First-principles data

With r2SCAN, we obtain for YCe2N3 (space group Immm, orthorhombic) a mean atomic volume of 15.8 Å³ per atom.
With r2SCAN, we obtain for In3AgCu2Mg3 (space group P-62m, hexagonal) a mean atomic volume of 18.8 Å³ per atom.
Experimentally, SrZrO3 (Pnma) has a volume of 13.79 Å³/atom (diffraction). With r2SCAN, we obtain for cubic SrZrO3 (space group Pm-3m) a mean atomic volume of 14.3 Å³ per atom.
Calculations on AgPtLa3 (space group P-1, triclinic) with r2SCAN yield a mean atomic volume of 29.3 Å³ per atom.
With r2SCAN, we obtain for Mg3Li2Si2 (space group R3m, rhombohedral) a mean atomic volume of 18.3 Å³ per atom.
With r2SCAN, we obtain for Ta3AmO9 (space group P21/m, monoclinic) a mean atomic volume of 12.8 Å³ per atom.
When Re4Sr7O19 (C2/m) is measured, the volume is 13.08 Å³/atom (diffraction). With r2SCAN, we obtain for Re4Sr7O19 (space group C2/m, monoclinic) a mean atomic volume of 13.1 Å³ per atom.
With r2SCAN, we obtain for GaPtSr (space group P213, cubic) a mean atomic volume of 25.1 Å³ per atom.
Calculations on Zn8NbTi3 (space group P3m1, trigonal) with r2SCAN yield a mean atomic volume of 14.8 Å³ per atom.
Experimentally, AuNaTe (P63/mmc) has a volume of 25.54 Å³/atom (diffraction). Calculations on AuNaTe (space group P63/mmc, hexagonal) with r2SCAN+rVV10 yield a mean atomic volume of 25.7 Å³ per atom.
With r2SCAN+rVV10, we obtain for TaIBr3 (space group Immm, orthorhombic) a mean atomic volume of 30.9 Å³ per atom.
With r2SCAN, we obtain for PtZrSb (space group Pnma, orthorhombic) a mean atomic volume of 20.1 Å³ per atom.
With r2SCAN+rVV10, we obtain for BaBi2Sb (space group P4/mmm) a mean atomic volume of 32.4 Å³ per atom.
Calculations on MgZnSi2O6 (space group C2/c) with r2SCAN yield a mean atomic volume of 10.9 Å³ per atom.
With r2SCAN, we obtain for Pt2MgSc (space group P4/mmm, tetragonal) a mean atomic volume of 16.6 Å³ per atom.
Calculations on Pb2TeI2 (space group P-3m1) with r2SCAN+rVV10 yield a mean atomic volume of 39.2 Å³ per atom.